Simulation summary

| crystal | symmetry | system | functional | remark | result | observed |
|---|---|---|---|---|---|---|
| SnGeN2 | Ima2 | - | DFT-PBEsol | - | hole eff. mass (directional harmonic avg.) 0.575 m_0 | - |
| Cd4SSe2Te | Amm2 | - | HSE12 | - | theoretical VBM–CBM gap 1.4 eV | - |
| rock-salt neptunium phosphide | - | - | DFT-PBEsol | - | cell parameter a 5.522 angstrom | a = 5.61 Å (NaCl type) |
| monoclinic Cu2SiS3 | - | boron on the silicon site (B_Si), 1/6 substitution | PBEsol+D3 | - | theoretical maximum gap around the Fermi energy 1.640 eV; theoretical E_LUMO − E_HOMO 0.000 eV | undoped Cu2SiS3 (Cc): band gap 2.56 eV (powder) |
| AgAu4Pd4 | I4/mmm | - | EAM (force field) | - | elastic stiffness constant C44 55.75 GPa; isotropic Poisson ratio (VRH) 0.397; polycrystalline P-wave velocity 3.786 km s⁻¹; aggregate shear-wave velocity VS 1.563 km s⁻¹; ΘD (elastic) 209.4 K | - |
| Nb2ZrCN2 | P-3m1 | tantalum on the zirconium site (Ta_Zr), 1/4 substitution | DFT-PBEsol | - | substitution energy E_sub 1.8 eV | - |
| Al5NiCoRu3 | P4mm | (110) slab, t_film = 4.2 Å | DFT (LDA) | doubtful: it includes the strain energy of another functional's geometry | surface formation energy 2.8 J/m2 | - |
| VWIr2 | P4/mmm | neutral W vacancy, 32-atom cell | DFT-PBEsol | - | density of electronic states g(E) within roughly 0.4 eV on either side of the Fermi level 0.872 states/eV per atom | - |
| ilmenite-type magnesium metagermanate | - | - | GW (G0W0@HSE06) | - | theoretical maximum gap around the Fermi energy 7.206 eV; theoretical E_LUMO − E_HOMO 7.206 eV | MgGeO3 (Pbca): optical gap 5.68 eV (polycrystal, 295 K, diffuse reflectance) |
| SnLiBr3 | Cmc21 | two-dimensional (2D) nanosheet, 1-layer | MS2 | - | VBM depth below vacuum 6.5 eV | - |
| C15 ScAl2 | Fd-3m | neutral C interstitial, 24-atom cell, Sc-rich | DFT-PBEsol | - | E_form 1.7 eV | - |
| Pd7Au | Fm-3m | Cu substituting for Pd (next to 2 Au and 10 Pd), 1 in 28 | MS1 | - | density of electronic states g(E) within roughly 0.4 eV on either side of the Fermi level 1.410 states/eV per atom | - |
| wurtzite-stannite CZGeS | - | - | GAM | - | theoretical maximum gap around the Fermi energy 1.042 eV; theoretical E_LUMO − E_HOMO 1.042 eV | band gap 2.1 eV (orthorhombic) |
| InSe2 | - | neutral antisite selenium on the indium sublattice (Se_In) in a sheet, supercell of 24 atoms, under indium-rich conditions | r2SCAN+D3(BJ)-ATM | - | E_form 3.5 eV | - |
| CoSn2 | I4/mcm | Ir substituting for Co, 1 in 8 | PET-OMat-S (machine-learned potential) | - | substitution energy E_sub -0.5 eV | - |
| Ti2HfO6 | P1 | neutral lithium interstitial (Li_i), pure-element reservoirs, 36-atom supercell | SevenNet-0 (machine-learned potential) | - | E_form -2.5 eV | - |
| Ga4ZnMg3Sc8 | Pm-3m | - | DFT-PBEsol | - | density of electronic states g(E) within roughly 0.4 eV on either side of the Fermi level 0.680 states/eV per atom; ΔE_mix vs. Fm-3m Sc2ZnGa and Fm-3m Sc2MgGa -1.355 meV per atom | - |
| Ni3CoFe | R3m | (11-20) slab, t_film = 7.4 Å | DFT-PBEsol | - | surface formation energy 2.7 J/m2 | - |
| Sn2AlNb5 | I4/mcm | (101) slab, t_film = 9.2 Å | DFT-r2SCAN | - | WF 4.1 eV | - |
| Ni2Nb2GeSi | Pmc21 | - | vdW-DF-cx | - | density of electronic states g(E) within roughly 0.4 eV on either side of the Fermi level 0.628 states/eV per atom | - |
| Ac2S2Te | P-3m1 | (11-20) slab, t_film = 7.3 Å | DFT-HSE06 | - | average nearest-neighbor distance ⟨dNN⟩ 2.967 angstrom; z_max − z_min of the slab's atomic positions 5.019 angstrom; minimum distance between any two atoms 2.798 angstrom | - |
| Ni4Pt5Fe4 | I4/m | - | DFT-PBEsol | - | magnetization M 1.2 Bohr magnetons per atom | - |
| IrNb | Pmma | molybdenum on the niobium site (Mo_Nb) (site 2 of 2), 1/12 substitution | vdW-DF-cx | - | density of electronic states g(E) within roughly 0.4 eV on either side of the Fermi level 0.828 states/eV per atom | - |
| cubic zirconium pyrovanadate | Pa-3 | - | r2SCAN+D3(BJ) | - | formation energy per atom -2.9 eV per atom | - |